First-principles data

Formula	Space group	Case	Theory	Result	expt.
Pd3S	Cmcm	Sb substituting for Pd (10-fold site), 4.17% Sb	r²SCAN	cell parameter a 7.369 Å; lattice parameter b 5.370 Å; c lattice constant 6.527 Å; average distance from the dopant site to its 2 nearest neighbors 2.679 Å; change in average atomic volume 2.265 %	-
Ru	-	Cu_Ru, 6.25% Cu doping, +1.6% biaxial strain in the (0001) plane	GGA-PBEsol	cell parameter a 2.732 Å; c lattice constant 4.194 Å; average distance from the dopant site to its 12 nearest neighbors 2.684 Å; change in average atomic volume -0.358 %	-
BaYAgSSe2	Cmcm	Sb_Se, sublattice concentration 1/12	r²SCAN	cell parameter a 4.256 Å; lattice parameter b 14.08 Å; c lattice constant 10.55 Å; average distance from the dopant site to its 3 nearest neighbors 2.975 Å; change in average atomic volume 0.952 %	-
RhNiAl2	P4/mmm	Fe substituting for Al (site 1 of 2), 1 in 12	r²SCAN	cell parameter a 4.013 Å; c lattice constant 9.399 Å; average distance from the dopant site to its 14 nearest neighbors 2.716 Å; change in average atomic volume -0.064 %	-
YCuSb2	P4/nmm	-	r²SCAN	cell parameter a 4.268 Å; c lattice constant 10.05 Å; crystal density 7.184 g/cc; mean nearest-neighbor separation 2.874 Å; smallest interatomic separation 2.653 Å	a = 4.258, c = 9.893 Å (polycrystal, X-ray powder diffraction refinement)
MoN (molybdenum nitride)	P3m1	Br_N, sublattice concentration 1/18	r²SCAN	cell parameter a 2.903 Å; c lattice constant 2.881 Å; average distance from the dopant site to its 6 nearest neighbors 2.431 Å; change in average atomic volume 4.340 %	-
NiRe2O8 (nickel rhenium oxide)	P-3m1	Tc_Re, sublattice concentration 1/6	r2SCAN+rVV10	cell parameter a 5.636 Å; c lattice constant 5.973 Å; average distance from the dopant site to its 4 nearest neighbors 1.713 Å; change in average atomic volume -0.334 %	-
Hf2Ta2V3C7	R-3m	Zr substituting for Hf, 16.7% Zr	r²SCAN	cell parameter a 3.118 Å; c lattice constant 52.82 Å; average distance from the dopant site to its 6 nearest neighbors 2.289 Å; change in average atomic volume 0.227 %	-